When Sc3Ni6Zn2In (space group Immm, No. 71) is calculated with SevenNet-0 (machine-learned potential), the volume per atom is 14.4 Å^3/atom.

We ran MACE-MPA-0 (machine-learned potential) on LaScNi2 (space group Amm2) and found that its volume per atom is 19.8 Å^3/atom.

When Ni5In (space group C2/m, No. 12) is calculated with HSE06 (remark: doubtful: the cell isn't fully relaxed), the volume per atom is 13.0 Å^3/atom.

When AgZnAsS4 (space group I-4) is calculated with r2SCAN, the volume per atom is 21.8 Å^3/atom.

When iron(II) telluride (space group Fm-3m, No. 225) is calculated with AM05 (remark: not the ground state), the volume per atom is 19.7 Å^3/atom. In the lab, FeTe (P63/mmc) shows a volume of 17.67 Å³/atom (diffraction).

We ran PET-OMat-S (machine-learned potential) on K2Ta2SeS3 (space group P3m1) and found that its volume per atom is 20.9 Å^3/atom.

When Ba4Te3O (space group Pm-3m, No. 221) is calculated with r2SCAN, the volume per atom is 39.9 Å^3/atom.

When CuSiAsSe (space group R3m, No. 160) is calculated with SevenNet-0 (machine-learned potential), the volume per atom is 21.3 Å^3/atom.

When NaLi3B2F10 (space group C2/m, No. 12) (-0.5% biaxial strain in the (001) plane) is calculated with HSE06, the volume per atom is 11.0 Å^3/atom.

When Ta4GaSiN2 (space group P-6m2, No. 187) is calculated with r2SCAN, the volume per atom is 13.4 Å^3/atom.

We ran LDA on Ga4Ge4Te3S (space group Pm) and found that its volume per atom is 25.9 Å^3/atom.

When TaNbPt2S6Se2 (space group Cm, No. 8) (-4.5% biaxial strain in the (001) plane) is calculated with r2SCAN+D3(BJ), the volume per atom is 18.3 Å^3/atom.

We ran PBEsol on YCuOS (space group P4/nmm) and found that its volume per atom is 14.6 Å^3/atom.

We ran r2SCAN on zinc-blende magnesium selenide (space group F-43m, No. 216) (+3% biaxial strain in the (001) plane) and found that its volume per atom is 26.7 Å^3/atom.

When BaAg2Se2 (space group I4/mmm, No. 139) is calculated with r2SCAN-L, the volume per atom is 25.2 Å^3/atom.

When InGa3AsSb3 (space group R3m, No. 160) (-1.5% biaxial strain in the (0001) plane) is calculated with r2SCAN, the volume per atom is 28.2 Å^3/atom.

We ran PBEsol on CsRbAu2Te2Se4 (space group C2, No. 5) (+1% uniaxial strain along [100]) and found that its volume per atom is 31.1 Å^3/atom.

When Pt2Al3 (space group I4/mmm) is calculated with HSEsol, the volume per atom is 14.4 Å^3/atom.

We ran PBEsol+D3(BJ) on Cd3Hg2Te5 (space group R3m, No. 160) and found that its volume per atom is 33.1 Å^3/atom.

We ran HSE06 on ZrTaTi2Ge2 (space group P4mm, No. 99) and found that its volume per atom is 17.0 Å^3/atom.

When ScGaN2 (space group R-3m, No. 166) (-1% uniaxial strain along [0001]) is calculated with PBEsol, the volume per atom is 10.2 Å^3/atom.

When InSbSeTe2 (space group C2/m, No. 12) (+2% uniaxial strain along [010]) is calculated with HSE06+D3(BJ), the volume per atom is 28.5 Å^3/atom.

When CaZr2Ni2 (space group I4/mmm, No. 139) is calculated with HSE06, the volume per atom is 20.2 Å^3/atom.

We ran PBEsol on MgAl2B2O7 (space group R32, No. 155) and found that its volume per atom is 11.9 Å^3/atom.